Relaxed structures from a DFT study of Fe on Si's site in Si (Fd-3m)

They can include metastable forms and reference structures, such as a clean host or a free molecule. Learned potentials proposed many of the starting structures, and made any amorphous part.

A periodic cell (FeSi53, charge +2, atomic moments summing to 3.3 μB), relaxed in r2SCAN with forces of up to 0.12 eV/Å left:
54
Lattice="8.1665 -8.1665 0 8.1665 0 8.1665 0 -8.1665 8.1665" pbc="T T T"
Si 7.438 -6.09 2.051
Si 4.765 -3.401 2.063
Si 2.077 -0.727 2.051
Si 8.826 -10.221 3.388
Si 6.11 -7.502 3.389
Si 3.398 -4.766 3.399
Si 7.489 -8.841 4.755
Si 4.762 -6.117 4.772
Si 10.206 -6.129 4.753
Si 2.048 -3.404 4.774
Si 7.479 -3.399 4.773
Si 4.768 -0.688 4.771
Si 8.848 -12.934 6.134
Si 6.128 -10.204 6.095
Si 11.567 -10.203 6.117
Si 3.401 -7.481 6.132
Si 8.848 -7.485 6.104
Si 6.128 -4.766 6.117
Si 7.491 -11.547 7.473
Si 4.784 -8.841 7.474
Si 10.205 -8.841 7.485
Si 2.075 -6.095 7.526
Si 7.492 -6.127 7.484
Si 12.91 -6.124 7.477
Si 4.764 -3.402 7.477
Si 10.21 -3.425 7.476
Si 7.444 -0.719 7.53
Si 6.111 -12.911 8.791
Si 11.593 -12.906 8.838
Si 3.421 -10.222 8.791
Si 8.847 -10.2 8.833
Si 14.263 -10.236 8.85
Si 6.135 -7.486 8.833
Si 11.561 -7.483 8.836
Si 8.848 -4.77 8.835
Fe 8.847 -15.653 8.857
Si 10.22 -11.551 10.202
Si 12.914 -8.851 10.207
Si 7.492 -8.842 10.215
Si 4.78 -6.117 10.202
Si 10.206 -6.124 10.217
Si 7.479 -3.42 10.208
Si 11.58 -15.63 11.549
Si 8.873 -12.921 11.546
Si 14.297 -12.939 11.571
Si 6.134 -10.2 11.564
Si 11.563 -10.2 11.571
Si 8.849 -7.484 11.567
Si 12.931 -11.569 12.925
Si 10.208 -8.836 12.947
Si 7.495 -6.127 12.947
Si 14.298 -15.64 14.302
Si 11.567 -12.935 14.262
Si 8.863 -10.199 14.304

A periodic cell (FeSi53, charge +2), relaxed in r2SCAN:
54
Lattice="8.1665 -8.1665 0 8.1665 0 8.1665 0 -8.1665 8.1665" pbc="T T T"
Si 7.536 -6.154 2.009
Si 2.01 -0.63 2.008
Si 4.773 -3.393 2.065
Si 8.848 -10.193 3.4
Si 6.14 -7.48 3.4
Si 3.412 -4.754 3.417
Si 7.492 -8.837 4.781
Si 4.772 -6.119 4.795
Si 10.22 -6.115 4.782
Si 2.047 -3.392 4.795
Si 7.499 -3.396 4.791
Si 4.772 -0.667 4.79
Si 8.849 -12.942 6.14
Si 6.131 -10.2 6.113
Si 11.578 -10.197 6.129
Si 3.392 -7.482 6.14
Si 8.855 -7.477 6.118
Si 6.134 -4.755 6.129
Si 7.485 -11.561 7.492
Si 4.769 -8.847 7.494
Si 10.215 -8.833 7.517
Si 7.498 -6.118 7.516
Si 12.941 -6.105 7.494
Si 4.771 -3.394 7.51
Si 10.229 -3.396 7.494
Si 7.553 -0.614 7.544
Si 1.986 -6.18 7.555
Si 6.136 -12.923 8.847
Si 11.559 -12.94 8.821
Si 3.408 -10.198 8.847
Si 8.846 -10.205 8.834
Si 14.317 -10.183 8.821
Si 6.128 -7.487 8.834
Si 11.586 -7.467 8.837
Si 8.863 -4.746 8.837
Fe 8.849 -15.649 8.894
Si 10.22 -11.568 10.22
Si 7.49 -8.843 10.24
Si 12.951 -8.839 10.224
Si 4.763 -6.115 10.22
Si 10.221 -6.11 10.24
Si 7.491 -3.383 10.225
Si 11.577 -10.197 11.549
Si 11.571 -15.634 11.567
Si 8.869 -12.928 11.567
Si 14.301 -12.924 11.55
Si 6.133 -10.2 11.586
Si 8.856 -7.477 11.565
Si 12.94 -11.559 12.935
Si 10.224 -8.844 12.944
Si 7.488 -6.111 12.944
Si 14.315 -15.635 14.307
Si 11.581 -12.919 14.282
Si 8.867 -10.184 14.308

A periodic cell (FeSi53, charge +1, atomic moments summing to 2.8 μB), relaxed in r2SCAN:
54
Lattice="8.1665 -8.1665 0 8.1665 0 8.1665 0 -8.1665 8.1665" pbc="T T T"
Si 7.438 -6.079 2.074
Si 4.773 -3.391 2.07
Si 2.089 -0.725 2.074
Si 8.836 -10.214 3.405
Si 6.115 -7.493 3.407
Si 3.406 -4.76 3.412
Si 7.495 -8.836 4.76
Si 4.769 -6.108 4.778
Si 10.213 -6.121 4.764
Si 2.059 -3.398 4.78
Si 7.49 -3.389 4.776
Si 4.776 -0.676 4.775
Si 6.135 -10.197 6.118
Si 11.579 -10.194 6.133
Si 3.407 -7.469 6.148
Si 8.852 -7.479 6.125
Si 6.138 -4.754 6.132
Si 8.86 -12.927 6.15
Si 7.506 -11.541 7.481
Si 4.791 -8.825 7.48
Si 10.213 -8.836 7.484
Si 2.087 -6.083 7.535
Si 7.497 -6.118 7.484
Si 12.919 -6.127 7.485
Si 4.771 -3.395 7.481
Si 10.207 -3.416 7.484
Si 7.448 -0.715 7.544
Si 6.122 -12.909 8.799
Si 3.423 -10.209 8.798
Fe 8.855 -15.642 8.866
Si 11.601 -12.898 8.856
Si 8.858 -10.191 8.858
Si 14.268 -10.23 8.865
Si 6.143 -7.474 8.858
Si 11.568 -7.484 8.86
Si 8.848 -4.763 8.86
Si 10.23 -11.542 10.205
Si 7.502 -8.831 10.215
Si 12.925 -8.848 10.211
Si 4.789 -6.103 10.204
Si 10.211 -6.12 10.214
Si 7.482 -3.408 10.212
Si 11.587 -15.617 11.562
Si 8.886 -12.915 11.56
Si 14.307 -12.93 11.594
Si 6.143 -10.191 11.58
Si 11.571 -10.191 11.593
Si 8.856 -7.476 11.589
Si 12.937 -11.563 12.932
Si 10.215 -8.826 12.953
Si 7.505 -6.12 12.954
Si 14.31 -15.636 14.318
Si 11.574 -12.928 14.289
Si 8.869 -10.188 14.319

A periodic cell (FeSi53, charge +1, atomic moments summing to 0.8 μB), relaxed in r2SCAN:
54
Lattice="8.1665 -8.1665 0 8.1665 0 8.1665 0 -8.1665 8.1665" pbc="T T T"
Si 7.525 -6.146 2.01
Si 2.019 -0.64 2.01
Si 4.772 -3.394 2.066
Si 8.848 -10.196 3.402
Si 6.136 -7.48 3.403
Si 3.408 -4.758 3.417
Si 7.493 -8.837 4.773
Si 4.768 -6.116 4.789
Si 10.219 -6.116 4.772
Si 2.049 -3.398 4.789
Si 7.494 -3.39 4.787
Si 4.777 -0.672 4.787
Si 8.848 -12.942 6.146
Si 6.133 -10.199 6.119
Si 11.577 -10.198 6.133
Si 3.392 -7.482 6.146
Si 8.856 -7.477 6.123
Si 6.133 -4.755 6.134
Si 7.491 -11.557 7.489
Si 4.774 -8.842 7.489
Si 10.215 -8.835 7.504
Si 7.497 -6.119 7.504
Si 12.936 -6.11 7.49
Si 4.772 -3.393 7.501
Si 10.223 -3.398 7.491
Si 1.983 -6.184 7.561
Si 7.557 -0.608 7.553
Si 6.134 -12.92 8.839
Si 11.562 -12.938 8.831
Si 3.412 -10.2 8.839
Si 8.852 -10.203 8.847
Si 14.315 -10.185 8.832
Si 6.129 -7.481 8.847
Si 11.582 -7.473 8.848
Si 8.858 -4.75 8.848
Fe 8.85 -15.649 8.907
Si 10.222 -11.565 10.213
Si 7.494 -8.839 10.225
Si 12.947 -8.84 10.216
Si 4.767 -6.112 10.215
Si 10.218 -6.114 10.224
Si 7.491 -3.386 10.215
Si 11.575 -15.637 11.568
Si 8.866 -12.925 11.568
Si 14.299 -12.92 11.561
Si 6.135 -10.197 11.582
Si 11.579 -10.198 11.56
Si 8.856 -7.477 11.574
Si 12.939 -11.559 12.932
Si 10.223 -8.841 12.938
Si 7.49 -6.111 12.938
Si 14.315 -15.633 14.311
Si 11.579 -12.92 14.286
Si 8.868 -10.183 14.312

A periodic cell (FeSi127, charge +1, atomic moments summing to 2.8 μB), relaxed in r2SCAN:
128
Lattice="10.8887 -10.8887 0 10.8887 0 10.8887 0 -10.8887 10.8887" pbc="T T T"
Si 10.176 -8.833 2.046
Si 7.485 -6.124 2.05
Si 4.766 -3.404 2.05
Si 2.06 -0.71 2.046
Si 11.548 -12.933 3.387
Si 8.841 -10.229 3.39
Si 6.12 -7.489 3.396
Si 3.4 -4.768 3.396
Si 10.207 -11.57 4.765
Si 12.929 -8.85 4.765
Si 7.482 -8.844 4.759
Si 4.762 -6.127 4.764
Si 10.205 -6.125 4.754
Si 2.045 -3.406 4.758
Si 7.489 -3.4 4.763
Si 4.765 -0.684 4.755
Si 11.564 -15.654 6.123
Si 8.845 -12.933 6.122
Si 14.29 -12.929 6.113
Si 6.124 -10.212 6.122
Si 11.568 -10.211 6.123
Si 3.401 -7.488 6.126
Si 8.848 -7.488 6.113
Si 6.126 -4.763 6.114
Si 10.21 -14.29 7.481
Si 7.489 -11.568 7.481
Si 12.932 -11.572 7.478
Si 4.768 -8.842 7.485
Si 10.207 -8.845 7.478
Si 15.649 -8.849 7.481
Si 2.048 -6.124 7.487
Si 7.485 -6.124 7.476
Si 12.929 -6.129 7.481
Si 4.764 -3.404 7.476
Si 10.202 -3.4 7.491
Si 7.487 -0.687 7.49
Si 14.294 -15.65 8.845
Si 8.846 -15.648 8.84
Si 6.131 -12.931 8.84
Si 11.57 -12.929 8.841
Si 17.011 -12.934 8.845
Si 8.85 -10.208 8.841
Si 14.289 -10.21 8.841
Si 6.128 -7.484 8.844
Si 11.568 -7.489 8.841
Si 8.845 -4.766 8.845
Si 11.574 -18.378 8.86
Si 3.404 -10.202 8.857
Si 10.218 -16.999 10.202
Si 7.492 -14.286 10.206
Si 12.934 -14.286 10.2
Si 4.78 -11.56 10.201
Si 10.21 -11.568 10.201
Si 15.648 -11.572 10.2
Si 18.356 -8.854 10.203
Si 2.088 -8.807 10.243
Si 7.493 -8.844 10.2
Si 12.929 -8.849 10.201
Si 4.786 -6.104 10.201
Si 10.206 -6.129 10.2
Si 15.646 -6.131 10.205
Si 7.466 -3.423 10.201
Si 12.924 -3.421 10.204
Si 10.16 -0.725 10.255
Fe 11.574 -21.093 11.539
Si 8.844 -18.373 11.53
Si 6.125 -15.653 11.548
Si 3.407 -12.932 11.53
Si 14.33 -18.338 11.569
Si 17.014 -15.653 11.572
Si 11.574 -15.642 11.567
Si 19.696 -12.97 11.579
Si 8.852 -12.926 11.567
Si 14.29 -12.928 11.568
Si 6.137 -10.204 11.567
Si 11.569 -10.209 11.565
Si 17.002 -10.214 11.569
Si 8.85 -7.488 11.567
Si 14.287 -7.491 11.568
Si 11.564 -4.775 11.569
Si 12.942 -16.997 12.92
Si 10.213 -14.285 12.926
Si 15.65 -14.291 12.926
Si 7.494 -11.566 12.926
Si 12.929 -11.568 12.928
Si 18.354 -11.581 12.927
Si 4.782 -8.836 12.921
Si 10.21 -8.848 12.928
Si 15.647 -8.85 12.928
Si 7.487 -6.128 12.926
Si 12.928 -6.131 12.927
Si 10.197 -3.423 12.927
Si 14.289 -21.075 14.269
Si 11.593 -18.381 14.267
Si 17.023 -18.372 14.298
Si 19.731 -15.665 14.299
Si 8.852 -15.647 14.284
Si 14.295 -15.645 14.297
Si 6.131 -12.926 14.284
Si 11.57 -12.926 14.292
Si 17.001 -12.936 14.299
Si 8.852 -10.208 14.291
Si 14.288 -10.21 14.292
Si 11.569 -7.489 14.292
Si 15.654 -17.013 15.651
Si 12.929 -14.285 15.654
Si 18.373 -14.293 15.65
Si 10.21 -11.568 15.653
Si 15.646 -11.568 15.656
Si 7.493 -8.85 15.654
Si 12.931 -8.848 15.652
Si 10.21 -6.133 15.656
Si 17.014 -21.091 17.011
Si 14.293 -18.374 17.009
Si 19.739 -18.379 17.022
Si 11.577 -15.652 17.011
Si 17.014 -15.653 17.014
Si 8.851 -12.927 17.015
Si 14.288 -12.928 17.022
Si 11.57 -10.208 17.015
Si 18.375 -17.015 18.374
Si 15.652 -14.291 18.374
Si 12.927 -11.559 18.385
Si 10.218 -8.852 18.386
Si 17.007 -18.374 19.728
Si 14.293 -15.659 19.728
Si 19.743 -21.093 19.753
Si 11.576 -12.92 19.756

A periodic cell (FeSi127, charge +1, atomic moments summing to 2.8 μB), relaxed in r2SCAN:
128
Lattice="10.8887 -10.8887 0 10.8887 0 10.8887 0 -10.8887 10.8887" pbc="T T T"
Si 7.484 -6.122 2.04
Si 4.766 -3.404 2.039
Si 2.059 -0.698 2.049
Si 10.192 -8.83 2.057
Si 11.554 -12.929 3.397
Si 8.845 -10.222 3.401
Si 6.124 -7.485 3.397
Si 3.402 -4.764 3.396
Si 10.207 -11.57 4.768
Si 7.484 -8.839 4.76
Si 12.929 -8.848 4.768
Si 4.763 -6.125 4.763
Si 10.203 -6.123 4.761
Si 2.047 -3.403 4.758
Si 7.486 -3.401 4.761
Si 4.764 -0.685 4.758
Si 11.563 -15.65 6.119
Si 8.845 -12.934 6.127
Si 14.292 -12.93 6.12
Si 6.128 -10.216 6.119
Si 11.568 -10.21 6.125
Si 3.4 -7.489 6.125
Si 8.847 -7.485 6.122
Si 6.125 -4.763 6.12
Si 10.21 -14.292 7.486
Si 7.487 -11.568 7.486
Si 12.931 -11.571 7.481
Si 4.77 -8.842 7.479
Si 10.207 -8.846 7.481
Si 15.651 -8.849 7.486
Si 2.046 -6.12 7.48
Si 7.484 -6.123 7.483
Si 12.928 -6.127 7.485
Si 4.765 -3.404 7.482
Si 10.205 -3.407 7.48
Si 7.483 -0.683 7.481
Si 11.559 -18.374 8.845
Si 8.845 -15.652 8.845
Si 14.289 -15.651 8.846
Si 6.129 -12.935 8.844
Si 11.57 -12.928 8.843
Si 17.013 -12.928 8.845
Si 3.408 -10.222 8.842
Si 8.851 -10.209 8.843
Si 14.289 -10.209 8.844
Si 6.127 -7.489 8.847
Si 11.568 -7.489 8.843
Si 8.85 -4.765 8.845
Si 10.211 -17.007 10.208
Si 7.49 -14.29 10.209
Si 12.931 -14.286 10.204
Si 4.775 -11.568 10.206
Si 10.21 -11.568 10.205
Si 15.648 -11.57 10.203
Si 18.366 -8.851 10.209
Si 2.068 -8.829 10.187
Si 7.493 -8.847 10.204
Si 12.929 -8.848 10.204
Si 4.769 -6.12 10.199
Si 10.208 -6.13 10.203
Si 15.65 -6.129 10.208
Si 7.482 -3.407 10.198
Si 12.928 -3.414 10.206
Si 10.191 -0.706 10.188
Si 3.404 -12.932 11.55
Fe 11.567 -21.091 11.558
Si 8.846 -18.374 11.555
Si 14.296 -18.371 11.584
Si 6.125 -15.653 11.561
Si 17.014 -15.651 11.581
Si 11.571 -15.646 11.565
Si 8.851 -12.928 11.568
Si 14.288 -12.927 11.567
Si 19.732 -12.934 11.584
Si 6.133 -10.207 11.565
Si 11.57 -10.208 11.566
Si 17.005 -10.211 11.567
Si 8.851 -7.489 11.568
Si 14.289 -7.489 11.568
Si 11.567 -4.773 11.567
Si 12.929 -17.003 12.929
Si 10.21 -14.289 12.929
Si 15.647 -14.287 12.929
Si 7.49 -11.568 12.928
Si 12.928 -11.568 12.929
Si 18.364 -11.569 12.929
Si 4.776 -8.848 12.928
Si 10.21 -8.85 12.929
Si 15.649 -8.848 12.93
Si 7.491 -6.13 12.928
Si 12.929 -6.129 12.93
Si 10.208 -3.414 12.929
Si 14.29 -21.081 14.286
Si 11.582 -18.373 14.29
Si 17.017 -18.372 14.294
Si 8.848 -15.652 14.286
Si 14.294 -15.65 14.294
Si 19.732 -15.657 14.294
Si 6.125 -12.928 14.284
Si 11.569 -12.929 14.291
Si 17.01 -12.934 14.293
Si 8.85 -10.208 14.291
Si 14.289 -10.209 14.29
Si 11.569 -7.489 14.291
Si 12.928 -14.291 15.65
Si 15.65 -11.569 15.65
Si 15.652 -17.014 15.652
Si 18.374 -14.292 15.651
Si 10.21 -11.568 15.652
Si 7.488 -8.849 15.65
Si 12.93 -8.849 15.65
Si 10.209 -6.128 15.65
Si 17.011 -21.091 17.009
Si 14.294 -18.373 17.015
Si 19.734 -18.374 17.011
Si 11.575 -15.655 17.009
Si 17.014 -15.653 17.013
Si 8.85 -12.928 17.014
Si 14.293 -12.934 17.009
Si 11.57 -10.208 17.012
Si 18.375 -17.015 18.374
Si 15.652 -14.291 18.373
Si 12.931 -11.57 18.366
Si 10.209 -8.848 18.368
Si 19.736 -21.086 19.735
Si 17.013 -18.373 19.733
Si 14.295 -15.656 19.732
Si 11.583 -12.934 19.731

A periodic cell (FeSi53, atomic moments summing to 3.3 μB), relaxed in r2SCAN:
54
Lattice="8.1665 -8.1665 0 8.1665 0 8.1665 0 -8.1665 8.1665" pbc="T T T"
Si 4.767 -3.406 2.04
Si 7.488 -6.126 2.11
Si 2.051 -0.672 2.118
Si 8.839 -10.214 3.418
Si 6.118 -7.499 3.417
Si 3.401 -4.767 3.4
Si 7.487 -8.851 4.776
Si 4.757 -6.125 4.764
Si 10.22 -6.121 4.776
Si 2.043 -3.415 4.768
Si 7.483 -3.391 4.765
Si 4.78 -0.683 4.769
Si 8.856 -12.943 6.122
Si 6.123 -10.212 6.133
Si 11.575 -10.214 6.122
Si 3.397 -7.474 6.122
Si 8.851 -7.484 6.128
Si 6.124 -4.763 6.122
Si 7.504 -11.571 7.474
Si 10.213 -8.85 7.478
Si 4.766 -8.831 7.474
Si 2.033 -6.138 7.489
Si 7.489 -6.121 7.481
Si 12.93 -6.137 7.474
Si 4.768 -3.402 7.49
Si 10.198 -3.394 7.481
Si 7.491 -0.669 7.479
Si 6.154 -12.958 8.815
Si 11.568 -12.94 8.814
Si 3.386 -10.179 8.823
Si 8.854 -10.21 8.847
Si 14.3 -10.2 8.816
Si 6.128 -7.482 8.848
Si 11.567 -7.488 8.847
Si 8.848 -4.76 8.848
Fe 8.85 -15.665 8.868
Si 10.216 -11.581 10.19
Si 7.494 -8.843 10.199
Si 12.939 -8.849 10.192
Si 4.763 -6.117 10.194
Si 10.208 -6.125 10.201
Si 7.487 -3.389 10.192
Si 11.592 -15.639 11.587
Si 8.864 -12.923 11.584
Si 14.292 -12.92 11.557
Si 6.13 -10.204 11.559
Si 11.572 -10.211 11.555
Si 8.852 -7.485 11.57
Si 12.931 -11.564 12.922
Si 10.216 -8.848 12.923
Si 7.485 -6.119 12.918
Si 14.301 -15.657 14.283
Si 11.575 -12.919 14.3
Si 8.843 -10.2 14.283

A periodic cell (FeSi53, charge -4, net moment 4 μB), relaxed in HSE06 with forces of up to 0.12 eV/Å left:
54
Lattice="8.1665 -8.1665 0 8.1665 0 8.1665 0 -8.1665 8.1665" pbc="T T T"
Si 7.599 -6.256 1.949
Si 4.755 -3.411 2.01
Si 1.918 -0.563 1.953
Si 8.893 -10.174 3.369
Si 6.158 -7.444 3.367
Si 3.396 -4.771 3.415
Si 7.485 -8.848 4.723
Si 4.77 -6.154 4.742
Si 10.197 -6.134 4.727
Si 2.015 -3.398 4.742
Si 7.495 -3.423 4.744
Si 4.742 -0.67 4.743
Si 8.88 -12.928 6.132
Si 6.127 -10.205 6.125
Si 11.565 -10.224 6.133
Si 3.405 -7.455 6.131
Si 8.84 -7.493 6.125
Si 6.108 -4.769 6.133
Si 7.472 -11.594 7.484
Si 4.739 -8.859 7.486
Si 10.2 -8.853 7.481
Si 2.095 -6.077 7.456
Si 7.48 -6.133 7.481
Si 12.941 -6.13 7.481
Si 4.754 -3.413 7.496
Si 10.203 -3.391 7.48
Si 7.444 -0.714 7.48
Fe 8.86 -15.643 8.632
Si 11.569 -12.931 8.826
Si 14.281 -10.218 8.812
Si 6.151 -12.978 8.91
Si 3.357 -10.18 8.91
Si 8.845 -10.227 8.859
Si 6.107 -7.487 8.86
Si 11.572 -7.499 8.859
Si 8.834 -4.759 8.858
Si 10.201 -11.602 10.205
Si 7.481 -8.852 10.198
Si 12.954 -8.856 10.198
Si 4.732 -6.129 10.204
Si 10.197 -6.136 10.198
Si 7.479 -3.376 10.198
Si 11.526 -15.706 11.541
Si 8.788 -12.976 11.54
Si 14.293 -12.94 11.565
Si 6.113 -10.219 11.579
Si 11.557 -10.207 11.566
Si 8.838 -7.495 11.591
Si 12.924 -11.575 12.916
Si 10.201 -8.858 12.947
Si 7.476 -6.13 12.947
Si 14.277 -15.704 14.3
Si 11.554 -12.945 14.294
Si 8.791 -10.221 14.302

A periodic cell (FeSi53, charge -3, net moment 3 μB), relaxed in HSE06:
54
Lattice="8.1665 -8.1665 0 8.1665 0 8.1665 0 -8.1665 8.1665" pbc="T T T"
Si 7.535 -6.175 1.978
Si 4.764 -3.402 2.02
Si 1.995 -0.628 1.978
Si 8.906 -10.182 3.382
Si 6.149 -7.427 3.382
Si 3.407 -4.76 3.424
Si 7.494 -8.838 4.717
Si 10.204 -6.129 4.719
Si 4.761 -6.154 4.768
Si 2.012 -3.404 4.767
Si 7.514 -3.401 4.767
Si 4.766 -0.651 4.767
Si 8.891 -12.945 6.149
Si 6.137 -10.197 6.112
Si 11.577 -10.217 6.127
Si 8.848 -7.484 6.112
Si 3.388 -7.443 6.149
Si 6.115 -4.756 6.127
Si 7.481 -11.585 7.476
Si 4.748 -8.852 7.475
Si 10.208 -8.846 7.484
Si 2.001 -6.168 7.518
Si 7.487 -6.125 7.483
Si 12.95 -6.118 7.474
Si 4.763 -3.402 7.515
Si 10.214 -3.383 7.474
Si 7.53 -0.634 7.52
Fe 8.849 -15.651 8.839
Si 11.545 -12.954 8.796
Si 14.317 -10.182 8.794
Si 6.138 -12.944 8.891
Si 3.39 -10.194 8.89
Si 8.849 -10.223 8.854
Si 6.109 -7.484 8.853
Si 11.584 -7.485 8.852
Si 8.848 -4.749 8.852
Si 10.209 -11.604 10.206
Si 7.485 -8.847 10.207
Si 12.969 -8.842 10.202
Si 4.729 -6.124 10.206
Si 10.21 -6.123 10.209
Si 7.492 -3.363 10.202
Si 8.79 -12.954 11.55
Si 11.547 -15.708 11.55
Si 14.305 -12.937 11.551
Si 6.121 -10.212 11.589
Si 11.562 -10.195 11.551
Si 8.846 -7.486 11.589
Si 12.932 -11.567 12.907
Si 10.214 -8.851 12.952
Si 7.482 -6.118 12.952
Si 14.308 -15.696 14.314
Si 11.561 -12.938 14.28
Si 8.802 -10.192 14.314

A periodic cell (FeSi53, charge +1, net moment 1 μB), relaxed in HSE06:
54
Lattice="8.1665 -8.1665 0 8.1665 0 8.1665 0 -8.1665 8.1665" pbc="T T T"
Si 7.453 -6.043 2.101
Si 4.771 -3.395 2.071
Si 2.094 -0.745 2.106
Si 8.834 -10.231 3.435
Si 6.129 -7.494 3.418
Si 3.403 -4.77 3.412
Si 7.499 -8.837 4.776
Si 4.768 -6.11 4.781
Si 10.213 -6.115 4.777
Si 2.065 -3.41 4.788
Si 7.478 -3.379 4.785
Si 4.777 -0.679 4.78
Si 8.826 -12.926 6.133
Si 6.129 -10.198 6.125
Si 11.575 -10.195 6.146
Si 3.403 -7.5 6.136
Si 8.856 -7.477 6.135
Si 6.135 -4.76 6.146
Si 7.499 -11.538 7.484
Si 4.785 -8.833 7.487
Si 10.214 -8.833 7.492
Si 2.062 -6.094 7.468
Si 7.498 -6.121 7.492
Si 12.925 -6.117 7.49
Si 4.772 -3.394 7.492
Si 10.215 -3.414 7.487
Si 7.479 -0.694 7.463
Si 6.126 -12.906 8.817
Si 3.42 -10.212 8.818
Fe 8.851 -15.652 8.93
Si 11.575 -12.918 8.857
Si 8.856 -10.191 8.857
Si 14.302 -10.204 8.855
Si 6.135 -7.476 8.856
Si 11.576 -7.479 8.856
Si 8.853 -4.762 8.856
Si 10.221 -11.546 10.205
Si 7.499 -8.83 10.208
Si 12.942 -8.836 10.203
Si 4.773 -6.116 10.203
Si 10.214 -6.121 10.206
Si 7.493 -3.405 10.206
Si 11.583 -15.623 11.584
Si 8.88 -12.89 11.597
Si 14.291 -12.92 11.572
Si 6.141 -10.185 11.575
Si 11.588 -10.198 11.572
Si 8.857 -7.476 11.573
Si 12.939 -11.559 12.929
Si 10.22 -8.838 12.918
Si 7.492 -6.115 12.916
Si 14.304 -15.616 14.301
Si 11.582 -12.921 14.292
Si 8.886 -10.198 14.297

A periodic cell (FeSi53, charge +1, net moment 3 μB), relaxed in HSE06:
54
Lattice="8.1665 -8.1665 0 8.1665 0 8.1665 0 -8.1665 8.1665" pbc="T T T"
Si 7.408 -6.056 2.122
Si 4.772 -3.393 2.065
Si 2.115 -0.753 2.123
Si 8.826 -10.223 3.419
Si 6.104 -7.501 3.423
Si 3.404 -4.761 3.406
Si 7.497 -8.832 4.769
Si 4.76 -6.107 4.779
Si 10.213 -6.122 4.77
Si 2.057 -3.406 4.78
Si 7.487 -3.383 4.777
Si 4.783 -0.68 4.777
Si 8.864 -12.932 6.149
Si 6.135 -10.198 6.121
Si 11.571 -10.192 6.13
Si 3.404 -7.462 6.148
Si 8.855 -7.477 6.132
Si 6.141 -4.761 6.13
Si 7.513 -11.541 7.477
Si 4.791 -8.82 7.474
Si 10.215 -8.834 7.488
Si 2.085 -6.086 7.524
Si 7.497 -6.119 7.488
Si 12.917 -6.125 7.482
Si 4.77 -3.396 7.468
Si 10.208 -3.416 7.484
Si 7.437 -0.726 7.521
Si 6.128 -12.911 8.792
Si 11.6 -12.9 8.84
Si 3.422 -10.203 8.792
Fe 8.854 -15.646 8.898
Si 8.858 -10.191 8.858
Si 14.266 -10.233 8.855
Si 6.139 -7.475 8.858
Si 11.571 -7.48 8.858
Si 8.851 -4.762 8.858
Si 10.234 -11.545 10.196
Si 7.502 -8.83 10.21
Si 12.926 -8.848 10.205
Si 4.786 -6.1 10.198
Si 10.213 -6.12 10.209
Si 7.483 -3.408 10.204
Si 11.597 -15.613 11.573
Si 8.892 -12.907 11.569
Si 14.304 -12.928 11.59
Si 6.143 -10.19 11.57
Si 11.572 -10.193 11.589
Si 8.857 -7.476 11.581
Si 12.94 -11.558 12.928
Si 10.219 -8.822 12.944
Si 7.507 -6.118 12.944
Si 14.311 -15.633 14.314
Si 11.577 -12.922 14.285
Si 8.873 -10.186 14.315

A periodic cell (FeSi53, charge -2, net moment 2 μB), relaxed in HSE06 with forces of up to 0.11 eV/Å left:
54
Lattice="8.1665 -8.1665 0 8.1665 0 8.1665 0 -8.1665 8.1665" pbc="T T T"
Si 7.593 -6.237 2.048
Si 4.764 -3.403 1.998
Si 1.939 -0.566 2.051
Si 8.863 -10.183 3.404
Si 6.144 -7.471 3.406
Si 3.413 -4.754 3.402
Si 4.767 -6.139 4.749
Si 2.027 -3.399 4.749
Si 7.501 -3.407 4.749
Si 4.761 -0.667 4.748
Si 7.479 -8.853 4.771
Si 10.22 -6.113 4.774
Si 8.888 -12.937 6.123
Si 6.12 -10.214 6.146
Si 11.581 -10.221 6.119
Si 8.849 -7.485 6.135
Si 3.398 -7.447 6.12
Si 6.111 -4.752 6.119
Si 7.495 -11.594 7.48
Si 10.217 -8.856 7.483
Si 4.741 -8.837 7.479
Si 2.031 -6.143 7.484
Si 7.477 -6.115 7.482
Si 12.957 -6.134 7.479
Si 4.764 -3.401 7.508
Si 10.198 -3.373 7.481
Si 7.498 -0.658 7.487
Fe 8.85 -15.651 8.807
Si 11.555 -12.946 8.798
Si 14.307 -10.19 8.8
Si 6.185 -12.991 8.875
Si 8.852 -10.224 8.852
Si 3.344 -10.146 8.875
Si 6.11 -7.481 8.852
Si 11.582 -7.488 8.852
Si 8.844 -4.75 8.851
Si 10.217 -11.597 10.201
Si 7.483 -8.851 10.198
Si 12.959 -8.85 10.2
Si 4.738 -6.115 10.202
Si 10.211 -6.12 10.202
Si 7.484 -3.37 10.199
Si 11.552 -15.662 11.575
Si 8.836 -12.953 11.57
Si 14.3 -12.931 11.557
Si 6.116 -10.219 11.566
Si 11.566 -10.201 11.557
Si 8.845 -7.487 11.571
Si 12.931 -11.568 12.918
Si 10.209 -8.846 12.936
Si 7.487 -6.122 12.936
Si 14.296 -15.691 14.284
Si 11.576 -12.921 14.317
Si 8.806 -10.199 14.288
